Computed values

- rock-salt RbCl (Fm-3m): BEEF-vdW calculated min. direct gap 4.85 eV; vs experiment: band gap 8.5 eV (NaCl structure)
- spherocobaltite (cobalt carbonate): r2SCAN+rVV10 elastic tensor component C33 168 GPa, elastic tensor component C44 57.9 GPa, elastic tensor component C66 76.0 GPa
- zinc-blende copper(I) chloride: r2SCAN+D4 (remark: without LO-TO splitting) top zone-centre optical mode 164 cm^-1; vs experiment: highest zone-centre phonon 166 cm⁻¹ (4.2 K, inelastic neutron scattering)
- Bi2MnTe4 (R-3m): RPBE (remark: it relaxed far from the starting structure) E_f -0.2 eV/atom
- manganese distannide (MnSn2) (I4/mcm): vdW-DF3-opt2 average volume per atom 19 Å³ per atom; vs experiment: volume 20.13 Å³/atom (diffraction)
- Ru2Ge3 (P-4c2), at the r²SCAN equilibrium geometry: DD-r2SCANH with spin-orbit coupling calculated electronic band gap 0.6 eV; vs experiment: band gap 0.34 eV (high-temperature, thermal gap)
- platinum diselenide (PtSe2) (P-3m1): revTPSS (remark: without LO-TO splitting) top zone-centre optical mode 223 cm^-1
- langasite-type STGS, structure relaxed with r2SCAN+D4: r2SCAN (remark: of the electrons alone, at long wavelengths) refractive index n 1.80, linear birefringence 0.0595
- Au2HfAl (Fm-3m): revTPSS a-axis length 6.539 Å; vs experiment: a = 6.55 Å (Cu2AlMn type, from two-phase alloy of this nominal composition, X-ray powder diffraction)
- sodium nitrite (NaNO2) (Imm2): PBE+D3 bulk modulus B0 28 GPa; vs experiment: bulk modulus 21.9 GPa (single crystal, diamond-anvil single-crystal XRD)
- CsCl-type TiOs: HSE06 E_f -0.9 eV/atom
- cubic GaV4Se8: revPBE+D3 E_f -0.7 eV/atom